Simulation summary

VPtSe2Te2 [P2/m, No. 10] by PBE+D3(BJ) -> mean bond length between the V site and its 6 nearest neighbours 2.584 Å
h-BN [P63/mmc] by GFN1-xTB (tight binding) -> calculated minimum direct band gap 3.349 eV [experiment: BN (hexagonal layered, P63/mmc): smallest direct gap = 6.36 eV (film, 300 K, photocurrent excitation spectroscopy)]
Y2Sc5InN8 [P4/mmm] by GGA-PBEsol -> average volume per atom 12 A^3/atom
K2MnCrF7 [Imma, No. 74] by r2SCAN meta-GGA -> maximum local spin moment 4.610 μ_B
m-ZrO2 by rigid-ion Morse (force field) -> average volume per atom 12 A^3/atom [experiment: volume = 11.74 Å³/atom (diffraction)]
zinc-blende SnC [F-43m], at 12 GPa by GW (G0W0@PBE) -> calculated bandgap energy 1.5 eV
cubic Laves phase ZrZn2 by MACE-MPA-0 (machine-learned potential) -> longitudinal sound speed in the polycrystalline material 4.728 km s⁻¹, transverse elastic wave velocity in the polycrystal 2.629 km s⁻¹, Debye temperature (elastic) 341.1 K [experiment: Debye temperature = 327 K (cubic Laves phase, MgCu2 type, polycrystal, calorimetric, at 0 K, zero field)]
Sr2ZrSnO6 [I4/m, No. 87], +2.25% (001) biaxial strain, out-of-plane dimension fixed by GGA-PBEsol -> average electron effective mass 0.50 m0
Mo2SeTe3 [P3m1] by rev-vdW-DF2 -> average volume per atom 24 A^3/atom
Na2Mn2AsP [P4mm] by GGA-PBE (remark: not the ground state) -> average volume per atom 17 A^3/atom
PtNi3Ga4 [Cmmm] by LAK (remark: doubtful: it includes the strain energy of another functional's geometry) -> heat of formation -0.3 eV atom⁻¹
cubic SrSnO3 [Pm-3m] by GGA-PBE -> total energy with respect to the I4/mcm structure 41.30 meV/atom
Y2NiSi4O12 [C2/m] by r2SCAN meta-GGA -> magnetization M 0.1 Bohr magnetons per atom
TiSiC2 [R3m] by HSE06+D3(BJ) -> calculated bandgap energy 2.1 eV
Mg3Zr2O7 [Cmc21], on the lattice of Mg3Ti2O7 by HSEsol -> calculated minimum direct band gap 6.019 eV
MgSiN2 [P3m1, No. 156], under an applied pressure of 12 GPa by PW91 (remark: without LO-TO splitting) -> highest optical phonon frequency at Γ 1074 cm⁻¹ [experiment: MgSiN2 (wurtzite-derived orthorhombic, Pna21) at ambient pressure: highest zone-centre phonon = 1026 cm⁻¹ (powder, Raman)]
CdHgSTe [R3m] by PET-OMat-S (machine-learned potential) (remark: without LO-TO splitting) -> highest optical phonon frequency at Γ 240 cm⁻¹
NbZrS2Te2, ultrathin sheet, both in-plane lattice constants changed by -1.2% by r2SCAN meta-GGA -> electronic density of states near the Fermi level (within about 0.2 eV) 0.562 states/eV per atom, energy relative to the unstrained structure 2.974 meV/atom, mean in-plane 2D stress (positive = tensile) -0.983 N/m
SiO2 [I4_1/amd, No. 141], under biaxial strain of +3% in the (100) plane by BKS (force field) -> average volume per atom 9 A^3/atom [experiment: unstrained SiO2 (P3121): volume = 12.58 Å³/atom (diffraction)]
Li2AgF3 [C2/m, No. 12] by BLYP (remark: doubtful: it relaxed to a cell whose proportions differ from the given one's by over 8%) -> average electron effective mass 0.70 m0
Zr2GeSiO8 [Cmm2] by SevenNet-l3i5 (machine-learned potential) -> average volume per atom 11 A^3/atom
Co4HfZrSi4 [Cmmm, No. 65] by PET-OMat-S (machine-learned potential) (remark: without LO-TO splitting) -> highest optical phonon frequency at Γ 498 cm⁻¹
Janus SnSSe [P3m1, No. 156], under biaxial strain of +0.8% in the (0001) plane by PBE+D3(BJ) -> a-axis lattice constant 3.784 Å, lattice constant c 5.860 Å, ρ 5.250 g/cm³, average nearest-neighbor distance 2.652 Å, shortest bond length from Se to its first coordination sphere 2.708 Å, longest Se bond length in the first coordination shell 2.708 Å
GeSi3O8 [C2, No. 5], [001] axis strained uniaxially by -3% by GGA-PBEsol -> a-axis lattice constant 7.107 Å, b 7.100 Å, lattice constant c 6.800 Å, ρ 2.758 g/cm³, average nearest-neighbor distance 1.634 Å, shortest bond length from O to its first coordination sphere 1.620 Å